GGA-PBEsol run on Ru4RhCoAl6 (space group P4mm), gallium-on-aluminum substitution (next to 6 Al, 2 Co, 2 Rh and 4 Ru), doped with 8.33% gallium finished: cell parameter a = 4.181 Å, c = 8.902 Å, mean distance between the dopant and its 14 nearest neighbours = 2.727 Å, volume change per atom = 0.164 %
GGA-PBEsol run on LuY (space group R-3m) finished: cell parameter a = 3.449 Å, c = 16.86 Å, ρ = 7.568 g/cc, ⟨dNN⟩ = 3.444 Å, smallest interatomic separation = 3.444 Å
r²SCAN run on ordered In0.75Ga0.25P (space group P-43m), zinc-on-gallium substitution, 1 in every 4 substituted finished: cell parameter a = 5.787 Å, mean distance between the dopant and its 4 nearest neighbours = 2.394 Å, volume change per atom = -0.181 %
LDA run on Al2NP (space group P3m1), silicon-on-nitrogen substitution (site 1 of 3), 1 in every 9 substituted finished: cell parameter a = 3.470 Å, c = 17.50 Å, mean distance between the dopant and its 4 nearest neighbours = 2.387 Å, volume change per atom = 3.507 %
GGA-PBE run on fluorite-type NiSi2 finished: cell parameter a = 5.451 Å [observed: a = 5.41 Å (C1 (CaF2 type))]
r²SCAN run on Ba2TiNbO6 (space group Cmmm) finished: cell parameter a = 8.093 Å, unit-cell parameter b = 8.097 Å, c = 4.056 Å
GGA-PBEsol run on Ca3Ga8 (space group C2/m), tin-on-gallium substitution (site 2 of 4), 1 in every 24 substituted finished: cell parameter a = 6.038 Å, unit-cell parameter b = 25.46 Å, c = 4.254 Å, mean distance between the dopant and its 3 nearest neighbours = 2.594 Å, volume change per atom = 1.841 %
GGA-PBE run on GeSiN2O (space group Cc) finished: cell parameter a = 9.211 Å, unit-cell parameter b = 5.689 Å, c = 5.030 Å, ρ = 3.647 g/cc, ⟨dNN⟩ = 1.707 Å, β (conventional cell) = 90.71 °
PBE+D3(BJ) run on WMo3S3Se5 (space group P3m1), N substituting for S (site 3 of 3), 16.7% N finished: cell parameter a = 3.215 Å, c = 24.64 Å, mean distance between the dopant and its 3 nearest neighbours = 2.068 Å, volume change per atom = -2.322 %
GGA-PBEsol run on ω-Zr finished: cell parameter a = 4.976 Å, c = 3.110 Å, ρ = 6.814 g/cc, ⟨dNN⟩ = 2.952 Å, mean Zr–neighbor distance (11 nearest neighbors) = 3.167 Å [observed: a = 5.036, c = 3.109 Å (ω (hexagonal), metastable after pressure release), density 6.59 g/cm³ (ω)]
GGA-PBE run on WSiO4 (space group I-4m2) finished: cell parameter a = 6.312 Å, c = 5.297 Å
GGA-PBE run on Si2C3 (space group I-4m2), boron-on-carbon substitution (site 4 of 4), doped with 3.33% boron finished: cell parameter a = 2.987 Å, c = 21.57 Å, mean distance between the dopant and its 4 nearest neighbours = 1.909 Å, volume change per atom = 0.812 %
GGA-PBE run on V6Ni16Si7 (space group Fm-3m), Ge substituting for Si (site 2 of 2), 1 in 7 finished: cell parameter a = 11.10 Å, mean distance between the dopant and its 8 nearest neighbours = 2.287 Å, volume change per atom = 1.189 %
GGA-PBEsol run on Mg2Al5 (space group I4/mmm) finished: cell parameter a = 2.907 Å, c = 29.29 Å
PBE+D3(BJ) run on MoTe2 (space group P21/m) finished: cell parameter a = 6.333 Å, unit-cell parameter b = 3.460 Å, c = 13.20 Å, ρ = 8.085 g/cc, ⟨dNN⟩ = 2.722 Å, β (conventional cell) = 94.21 ° [observed: a = 6.328, b = 3.477 Å (1T' monoclinic, 300 K, monoclinic setting, neutron powder diffraction, on the paper's own axes), density 7.67 g/cm³ (β, monoclinic)]
GGA-PBEsol run on MgAl2S2Se2 (space group I41md), chlorine-on-sulfur substitution, doped with 25% chlorine finished: cell parameter a = 7.397 Å, c = 10.58 Å, mean distance between the dopant and its 4 nearest neighbours = 2.666 Å, volume change per atom = 1.778 %